Calculated properties

## Nb3WSn2 (Amm2)
r2SCAN results
density ρ: 10.41 g/cc
mean NN distance: 2.852 angstrom
lattice parameter a: 4.954 angstrom
b: 4.952 angstrom
c lattice constant: 9.104 angstrom
average distance from the W site to its 14 nearest neighbors: 3.088 angstrom

## In4AlP5 (R3m)
HISS results
calculated smallest direct gap: 2.260 eV
mh* (harmonic average over directions): 0.252 m0
experiment: Al0.2In0.8P (P63mc): band gap 1.8 eV (nanostructure, 300 K, broad cathodoluminescence peak assigned to the shell)

## NaCdClBr2 (P21/m)
r2SCAN+D3(BJ)-ATM results
electron effective mass m*: 0.38 m0

## ZrSHCl (R3m), under uniaxial strain of +2.4% in the [1-100] direction
LDA results
energy difference ΔE with respect to the unstrained lattice: 4.677 meV atom⁻¹
σ (uniaxial, tension positive): 3.920 GPa

## WRh3 (Pm-3m)
PBEsol results
electrical resistivity at 300 K: 16.5 micro-ohm cm

## Cd2MnS3 (P63mc), +2% equibiaxial strain in (11-20)
PET-OMat-S (machine-learned potential) results
remark: not the ground state
energy difference ΔE with respect to the unstrained lattice: 4.825 meV atom⁻¹
half-trace of the in-plane stress tensor (compression negative): 1.589 GPa

## Ag2Ga2SeTe3 (C2)
HISS results
V/N: 28.9 Å³ per atom

## HfNbCSb (P63mc)
HISS+SOC results
calculated energy gap: 0.00 eV